First-principles data

Within DFT-r2SCAN, Rb2Sr(CO3)2 in R-3m is found to have a calculated lowest direct bandgap of 4.77 eV. Within DFT-HSE06, trigonal SbBr3 (antimony(III) bromide) in P31c is found to have a calculated lowest direct bandgap of 3.24 eV. Within DFT-HSE06, triclinic Al7 Mg5 N18 Sc1 Si5 in P1 is found to have a calculated lowest direct bandgap of 5.22 eV. When CeO2 (Fm-3m) is measured, the smallest direct gap is 3.27 eV (cubic fluorite, powder, UV-vis absorption). Within DFT-HSE06, ceria (cerium(IV) oxide) is found to have a calculated lowest direct bandgap of 3.71 eV. BaI4 in P-1 was studied in DFT-HSE06, where its calculated lowest direct bandgap equals 2.31 eV. Within DFT-HSE06, orthorhombic K2 O4 P1 Tl1 in Imm2 is found to have a calculated lowest direct bandgap of 5.04 eV, a density of 4.41 g/cc and a formation energy with respect to competing phases of 25 meV per atom. orthorhombic PdSe2 (palladium diselenide) in Pnnm was studied in DFT-r2SCAN, where its calculated lowest direct bandgap equals 0.75 eV. Within DFT-HSE06, Ag2GaSe2Br in I-4m2 is found to have a calculated lowest direct bandgap of 1.13 eV, a density of 5.42 g/cc and a formation energy with respect to competing phases of 33 meV per atom. rhombohedral Ba2 Hg1 O3 in R-3m was studied in DFT-HSE06, where its calculated lowest direct bandgap equals 3.48 eV. Within DFT-HSE06, cotunnite strontium difluoride is found to have a calculated lowest direct bandgap of 9.42 eV. Within DFT-HSE06, orthorhombic B1 K3 N2 in Pnnm is found to have a calculated lowest direct bandgap of 3.07 eV. rhombohedral Ag1 F6 Rb2 Sc1 in R-3 was studied in DFT-HSE06, where its calculated lowest direct bandgap equals 5.56 eV. orthorhombic Br4 Cs2 I2 Pd1 in Imm2 was studied in DFT-HSE06, where its calculated lowest direct bandgap equals 0.84 eV. tetragonal Al1 Ca1 La1 O4 in I4mm was studied in DFT-HSE06, where its calculated lowest direct bandgap equals 4.93 eV. orthorhombic N1 Na2 O2 V1 in Pna21 was studied in DFT-HSE06, where its calculated lowest direct bandgap equals 3.97 eV. RaZrO3 in Pm-3m was studied in DFT-HSE06, where its calculated lowest direct bandgap equals 4.85 eV. Within DFT-HSE06, trigonal Ge1 La1 O6 Sb1 in P312 is found to have a calculated lowest direct bandgap of 5.72 eV and a calculated Eg^SOC of 5.52 eV. When LiZnN (F-43m) is measured, the band gap is 1.98 eV (photoacoustic spectroscopy) and the density is 4.61 g/cm³ (antifluorite type). Nowotny–Juza lithium zinc nitride was studied in DFT-HSE06, where its calculated lowest direct bandgap equals 1.89 eV, its density equals 4.97 g/cc and its formation energy with respect to competing phases equals -72 meV per atom. Within DFT-r2SCAN, BiCuTe2 in P3m1 is found to have a calculated lowest direct bandgap of 0.73 eV. Within DFT-r2SCAN, orthorhombic N3 Nb1 S3 Ta2 in Pmmn is found to have a calculated lowest direct bandgap of 0.83 eV. monoclinic I2 N2 Te2 Zr3 in C2/m was studied in DFT-HSE06, where its calculated lowest direct bandgap equals 0.24 eV. Experimentally, P1 S1 (α, C2/c) has a density of 2.26 g/cm³. Within HSE06+D3, monoclinic P1 S1 in C2/m is found to have a calculated lowest direct bandgap of 1.89 eV, a density of 2.50 g/cc and a formation energy with respect to competing phases of 76 meV per atom. Within DFT-HSE06, cubic RhAs3 (rhodium triarsenide) in Im-3 is found to have a calculated lowest direct bandgap of 0.10 eV. monoclinic Ac2 Fe1 O6 Pd1 in C2/m was studied in DFT-HSE06, where its calculated lowest direct bandgap equals 1.58 eV. hexagonal Cu1 P3 Sr2 Zn2 in P63/mmc was studied in DFT-HSE06, where its calculated lowest direct bandgap equals 1.07 eV. orthorhombic Au1 Rb1 Se1 in Cmcm was studied in r²SCAN+rVV10, where its calculated lowest direct bandgap equals 2.41 eV. tetragonal MgC2 (magnesium dicarbide) in P42/mnm was studied in DFT-HSE06, where its calculated lowest direct bandgap equals 3.99 eV. Within DFT-r2SCAN, LaLuAl2O6 in Pmn21 is found to have a calculated lowest direct bandgap of 5.64 eV. Within DFT-HSE06, monoclinic Na1 S4 Sb1 Sn2 in Cm is found to have a calculated lowest direct bandgap of 0.66 eV. Within DFT-HSE06, RbGeI3 in R3c is found to have a calculated lowest direct bandgap of 1.82 eV and a calculated Eg^SOC of 1.71 eV. trigonal As2 Cd2 Sr1 in P-3m1 was studied in DFT-r2SCAN, where its calculated lowest direct bandgap equals 0.67 eV. Within r²SCAN+rVV10, cubic InTeCl (indium telluride chloride) in P213 is found to have a calculated lowest direct bandgap of 1.79 eV.